Computed values

Within HSE06, CsIn2P (I4_1/amd, tetragonal) is found to have a calculated bandgap energy of 0.00 eV.
Rh5Co (Cmmm, orthorhombic) was studied in PBEsol, where its volume per atom equals 13.0 A^3/atom.
Within PET-OMat-S (machine-learned potential), Ba6AlSbAs (P-6, hexagonal) is found to have a lowest q = 0 optical phonon frequency ν_opt (minus sign if imaginary) of 35.49 cm-1.
Within r2SCAN, CaCrF5 (Immm, orthorhombic) is found to have a unit-cell parameter a of 3.829 Å, a lattice constant b of 6.509 Å, a cell length c of 8.157 Å, a ρ_calc of 3.055 g/cc and an average distance from each atom to its closest neighbor of 1.943 Å.
NbAg3 (Fm-3m, cubic) was studied in PBEsol, where its volume per atom equals 16.8 A^3/atom.
Within HSE06, Sc2MnCdC (P4/mmm, tetragonal) is found to have a near-Fermi-level density of states (DOS, window half-width ≈ 0.4 eV) of 0.320 states/eV per atom and a max. atomic spin moment ms of 3.509 μ_B.
Within HSE06, Ag3AlGa2S6 (P31m) (P31m order with 67% unlike pairs) is found to have a median optical transition energy of 6.306 eV.
ordered Ga0.875Al0.125Te0.25Se0.75 (P3m1, trigonal) (-2% uniaxial strain along [1-100]) was studied in PET-MAD-S 1.6+D3(BJ) (machine-learned potential), where its strain energy Es equals 2.725 meV atom⁻¹ and its uniaxial stress σ (positive in tension) equals -1.717 GPa.
Within AM05, ordered Ta0.5Nb0.5C (P3m1, trigonal) (on the lattice of TaNbN2) is found to have a near-Fermi-level density of states (DOS, window half-width ≈ 0.2 eV) of 0.653 states/eV per atom.
ordered Ga0.5Al0.5As0.25Sb0.75 (Pmm2, orthorhombic) (Pmm2 order) was studied in PBEsol, where its volume per atom equals 27.3 A^3/atom.
C (I4/mmm, tetragonal) was studied in rVV10, where its volume per atom equals 7.5 A^3/atom. As measured, C (Fd-3m) has a volume of 5.67 Å³/atom (283 K, diffraction).
Within r2SCAN, ZrV2C (Cmcm, orthorhombic) (+2.4% biaxial strain in the (010) plane, other dimensions held) is found to have a near-Fermi-level density of states (DOS, window half-width ≈ 0.2 eV) of 0.724 states/eV per atom, a strain energy Es of 22.14 meV atom⁻¹ and an avg. in-plane stress (+ = tension) of 10.97 GPa.
Within PBEsol, Fe3Al (Fm-3m, cubic) (-1.2% uniaxial strain along [111]) is found to have a unit-cell parameter a of 5.647 Å, a ρ_calc of 7.175 g/cc, an average distance from each atom to its closest neighbor of 2.421 Å, a shortest Fe–neighbor distance in the first coordination shell of 2.419 Å, a maximum distance from Fe to its first-shell neighbors of 2.454 Å and a mean transverse normal strain of 0.207 %. In the lab, unstrained Fe3Al (DO3, Fm-3m) shows a = 5.78 Å (given for 25-35 at.% Al). In the lab, unstrained Fe3Al (Fm-3m) shows a density of 6.53 g/cm³.
Mn2Co3Ni5 (P4/mmm, tetragonal) (on the lattice of Mn2Pt3Ni5) was studied in PBEsol, where its average distance from each atom to its closest neighbor equals 2.526 Å and its ⟨dNN⟩ (Co site, 12-fold coordination) equals 2.571 Å.
Within rev-vdW-DF2, SnReSe4 (P2/m, monoclinic) is found to have a heat of formation of -0.18 eV per atom.
ordered W0.75Mo0.25S2 (Imm2, orthorhombic) (-1% biaxial strain in the (010) plane) was studied in r2SCAN+D3(BJ), where its maximum distance from W to its first-shell neighbors equals 2.399 Å and its out-of-plane strain normal to (010) equals 0.375 %.